Simulation summary

NaOsO3 (Pnma) by r2SCAN => maximum magnetic moment on an individual atom 1.06 μB, Js 0.00 T, energy change from FM to the most stable non-FM ordering -210 meV per magnetic atom [observed: ordered moment = 1 μB (for Os, by neutrons and x-rays)]
Cu₄MnPd₃ (R-3m) by r2SCAN => maximum magnetic moment on an individual atom 4.08 μB, Js 0.51 T, absolute DOS spin polarization at EF 7 %, energy change from FM to the most stable non-FM ordering 4 meV per magnetic atom
CrCs₄Se₄ (P4₂/nmc) by r2SCAN+rVV10 (remark: the magnetic order is undecided) => maximum magnetic moment on an individual atom 2.04 μB, Js 0.07 T, energy change from FM to the most stable non-FM ordering 0.0 meV per magnetic atom
CrO₄V-III by r2SCAN+U => maximum magnetic moment on an individual atom 2.38 μB, Js 0.00 T, energy change from FM to the most stable non-FM ordering -8 meV per magnetic atom [observed: ordered moment = 2.1 μB (CrO4V type, for Cr, neutron diffraction)]
LiMgPdSn-type AlCoFeV by r2SCAN => maximum magnetic moment on an individual atom 1.51 μB, Js 0.00 T, absolute DOS spin polarization at EF 0.00 %
C₆FN₂OS₄ (Cmc2₁) by r2SCAN+rVV10 (remark: the magnetic order is undecided) => maximum magnetic moment on an individual atom 0.08 μB, Js 0.04 T, absolute DOS spin polarization at EF 27 %
Ge₃Mn₅ (P6₃/mcm) by r2SCAN => maximum magnetic moment on an individual atom 3.47 μB, Js 1.60 T, absolute DOS spin polarization at EF 10 %, energy change from FM to the most stable non-FM ordering 13 meV per magnetic atom [observed: ordered moment = 2.6 μB (hexagonal D8_8 Mn5Si3-type, for Mn, magnetometry), saturation magnetisation = 1.343 T (bulk material)]
Mn₂Zr (P6₃/mmc) by r2SCAN => maximum magnetic moment on an individual atom 3.40 μB, Js 0.00 T, absolute DOS spin polarization at EF 0.00 %, energy change from FM to the most stable non-FM ordering -150 meV per magnetic atom
Mn4Co8Ga3Ge (R-3m) by r2SCAN (remark: the magnetic order is undecided) => maximum magnetic moment on an individual atom 3.02 μB, Js 1.15 T, absolute DOS spin polarization at EF 40 %, energy change from FM to the most stable non-FM ordering 1 meV per magnetic atom
CrFeO₃ (R-3) by r2SCAN => maximum magnetic moment on an individual atom 3.77 μB, Js 0.47 T, energy change from FM to the most stable non-FM ordering -208 meV per magnetic atom
Cr₂O₄Zn (Fd-3m) by r2SCAN => maximum magnetic moment on an individual atom 2.40 μB, Js 0.00 T, energy change from FM to the most stable non-FM ordering -38 meV per magnetic atom
NO₃Ti₄ (Pm-3m) by r2SCAN => maximum magnetic moment on an individual atom 0.71 μB, Js 0.04 T, absolute DOS spin polarization at EF 1 %